* Ca5(BO3)3F [Cm, #8]: DFT-LDA formation energy -3.31 eV per atom
* Cs2Hg6S7 [P4_2nm, #102]: optB86b-vdW formation energy -0.46 eV per atom
* 9R-barium ruthenium trioxide: r²SCAN0 formation energy -2.08 eV per atom
* thorium oxide sulfide [P4/nmm, #129]: vdW-DF2 formation energy -3.33 eV per atom
* Ca3Al2Si3O12 [Ia-3d, #230]: optB86b-vdW formation energy -3.23 eV per atom [experimental value: formation enthalpy -6640 kJ/mol (grossular, 298 K)]
* Heusler Ni2ZrSn: r²SCANh formation energy -0.54 eV per atom
* LaFe4Sb12 [Im-3]: r²SCAN+rVV10 formation energy -0.16 eV per atom
* B2 ScRh [Pm-3m, #221]: PET-OMat (a learned potential that was trained on PBE), at its own relaxed structure and not DFT's formation energy -1.00 eV per atom [experimental value: formation enthalpy -189 kJ/mol]
* wolframite indium orthotantalate [P2/c, #13]: vdW-DF3-opt2 formation energy -2.54 eV per atom
* NaCl-type rubidium iodide: HSE06 hybrid DFT formation energy -1.65 eV per atom [experimental value: formation enthalpy -1.71 eV/atom (298 K)]
* silver orthovanadate [C2/c, #15]: SCAN formation energy -1.27 eV per atom
* Tl3CuNb2Se12 [P2_1/c, #14]: BLYP (remark: it relaxed far from the starting structure) formation energy -0.48 eV per atom